1. HfZr₅N₆O₃ [No. 8]: r2SCAN (remark: doubtful: it includes the strain energy of another functional's geometry) ΔH_mix relative to Hf₂N₂O (Cm) and Zr₂N₂O (Cm) 4.268 meV/atom
2. K₄IrO₄(100) slab [No. 87], 15.6 Å slab: PBEsol VBM depth below vacuum 1.5 eV
3. body-centered tetragonal zinc oxide, neutral vacancy on the O sublattice (VO), calculated in a cell of 32 atoms: PBE0@PBE calculated largest gap near EF 3.732 eV, calculated E_gap (HOMO-LUMO) 3.732 eV [lab value: undoped ZnO (wurtzite, P63mc): band gap 3.4 eV (300 K)]
4. KLaHf₂O₆(100) slab [No. 121], 5.7 Å slab: PBEsol electron affinity χ 1.6 eV
5. Ga₈P₃As₂Sb₃ [No. 6], Sn on the Sb site (SnSb) (site 3 of 3), 1-in-6 replacement: PBE a-axis lattice constant 7.140 Å, cell parameter along the b axis 8.252 Å, unit cell dimension c 7.155 Å, ⟨d⟩ from the doped site to its 4 NNs 2.639 Å, per-atom volume change ΔV/V0 -0.371 %
6. 2H-tantalum disulfide, two-dimensional (2D) nanosheet, 3 ML: PBE+D3(BJ) work function Φ 5.9 eV [lab value: TaS2 (P63/mmc): work function 5.6 eV]
7. boron thiophosphate [No. 82]: MACE-MPA-0 (machine-learned potential) volume 19 Å³/atom [lab value: BPS4 (I222): volume 22.15 Å³/atom (diffraction)]
8. PtSTe [P3m1], sheet, 4 layers: PBE mean density of states in a window of roughly ±0.2 eV centred on EF 0.271 states/eV per atom